Computed values

rVV10 gives triclinic C₃₆H₂₂Br₃N₁₀ [P1̄] (at 0.5 gigapascals) a lowest Γ-point phonon frequency excluding acoustic modes (imaginary reported as negative) of 27.10 cm^-1. rev-vdW-DF2 gives trigonal In₂Al₂STe₃ [P3m1] ((0001) in-plane biaxial strain of -1%) a calculated minimum direct band gap of 0.514 eV. r²SCAN gives cubic InN (at 5 gigapascals) a mean atomic volume of 15 Å^3/atom. As measured, InN (P63mc) at ambient pressure has a volume of 15.39 Å³/atom (diffraction). GGA-PBEsol predicts that trigonal Ca₂PdAu₃In₂ [P3m1] has a mean atomic volume of 21 Å^3/atom. EAM (force field) gives triclinic Ag₅Al₄ [P1̄] a mean atomic volume of 17 Å^3/atom. HSE predicts that trigonal Ba₂PbTe₃ [P3̄m1] ((0001) in-plane biaxial strain of -1%) has a calculated minimum direct band gap of 2.378 eV, a harmonic average of the effective mass of holes over crystal directions of 0.556 m0, an energy difference ΔE with respect to the unstrained lattice of 1.404 meV atom⁻¹ and an average in-plane stress (tensile positive) of -0.489 GPa. r²SCAN gives cubic CrTl [Fd3̄m] a N(E) within ~0.2 eV of E_F of 0.464 states/eV per atom and an average v_F of 7.720 10⁵ m/s. CHGNet 0.3.0 (machine-learned potential) predicts that hexagonal VSi₂ has a mean atomic volume of 13 Å^3/atom. Experiment gives it a volume of 12.82 Å³/atom (diffraction). r2SCAN+rVV10 predicts that monoclinic SrMnCl₄ [P2/m] has a mean atomic volume of 27 Å^3/atom. rVV10 predicts that orthorhombic PbFBr [Cmcm] has a volumetric mass density of 6.226 g/cm3, a mean NN distance of 2.628 Å, a unit-cell parameter a of 6.145 Å, a cell parameter along the b axis of 11.73 Å, a unit-cell parameter c of 4.529 Å and an average of the 3 shortest interatomic distances from the Pb site of 2.435 Å. GGA-PBEsol gives tetragonal HfPd₂In [P4/mmm] (-0.75% axial strain in the [100] direction) a mean atomic volume of 18 Å^3/atom. DFT-LDA gives Y5N [R-3m] (remark: doubtful: it includes the strain energy of another functional's geometry) a formation energy from the elements of -0.7 eV per atom.